r²SCAN run on orthorhombic Mg2Na6PU (Pmmn, orthorhombic) (remark: the magnetic order is undecided) finished: largest atomic moment = 2.30 μB, magnetisation = 0.11 T, size of the spin polarisation at Fermi level = 14 %, lead of parallel spins over the best other order = 2 meV per magnetic atom
r²SCAN run on monoclinic BaFe2Se2Te (Pm, monoclinic) finished: density = 5.44 g/cm³, energy above competing phases = -7 meV/atom
r2SCAN+U run on monoclinic FeO8P2Tl (C2/m, monoclinic) finished: volume = 12.0 Å³/atom
HSE06 run on paraelectric tin hypothiodiphosphate finished: calculated least direct gap = 2.39 eV, calculated band gap with spin-orbit coupling = 2.19 eV
r²SCAN run on Cu2MnGeSe4 (Pmn21) finished: largest atomic moment = 4.25 μB, magnetisation = 0.00 T, lead of parallel spins over the best other order = -8 meV per magnetic atom
r²SCAN run on trigonal FeIK2O6 (P-3m1, trigonal) finished: calculated band gap = 1.36 eV
r²SCAN run on tetragonal lithium orthothiostannate (I41, tetragonal) finished: formation energy = -1.15 eV/atom
r2SCAN+D4 run on orthorhombic C3H3S2Br (Fmm2, orthorhombic) finished: volume = 17.1 Å³/atom
r²SCAN run on Sc3Cr3S7 (R3) finished: calculated band gap = 0.00 eV
r2SCAN with spin-orbit coupling run on cubic NbTe4Tl3 (I-43m, cubic) finished: spin splitting at the valence edge in r2SCAN = 0.000 meV, spin splitting at the conduction edge in r2SCAN = 130 meV, Rashba coefficient of the conduction edge in r2SCAN = 1.40 eV Å, share of the conduction edge's spins on one axis in r2SCAN = 100 %, overall share of the conduction edge's spins on one axis in r2SCAN = 33 %
PBE run on hexagonal Cu4Si2Zr3 (P-62m, hexagonal) finished: formation energy = -0.55 eV/atom
PBE run on Ba2CaReO6 (I4/m) finished: largest atomic moment = 0.27 μB, magnetisation = 0.00 T, size of the spin polarisation at Fermi level = 0.0 %, lead of parallel spins over the best other order = -1 meV per magnetic atom
HSE06 run on CaCdS2 (P4/mmm) finished: calculated least direct gap = 1.77 eV
HSE06 run on Zr2N2Se (P-3m1) finished: calculated band gap = 1.14 eV
r²SCAN run on KUF4 (P-6) finished: formation energy = -3.69 eV/atom
r2SCAN+U run on Li2NiFe2O5 (Cmcm) finished: formation energy = -1.79 eV/atom
r²SCAN run on Pt3Tl2 (P63/mmc) finished: volume = 19.6 Å³/atom; vs measured: volume = 19.11 Å³/atom (diffraction)
r²SCAN run on antifluorite magnesium plumbide finished: calculated least direct gap = 0.66 eV
r2SCAN, on the structure from HSEsol, of the electrons alone, at long wavelengths run on Rb2CuP3S9 (P1) finished: refractive index in r2SCAN = 1.889, birefringence in r2SCAN = 0.191
PBE run on rhombohedral Nb3O6Sc (R-3, rhombohedral) finished: net magnetic moment = 0.00 μB/atom
r²SCAN run on cubic potassium disilicate (I213, cubic) finished: volume = 16.2 Å³/atom; vs measured: K2Si2O5 (Cc): volume = 15.15 Å³/atom (150 K, diffraction)
r²SCAN run on rhombohedral H15Mg3MoRh (R3, rhombohedral), NSP calculation finished: calculated least direct gap = 4.18 eV
r2SCAN+rVV10 run on orthorhombic BrO4SSc (Pnma, orthorhombic) finished: formation energy = -2.20 eV/atom
HSE06 run on Tl2TiO2F2 (I4/mmm) finished: net magnetic moment = 0.00 μB/atom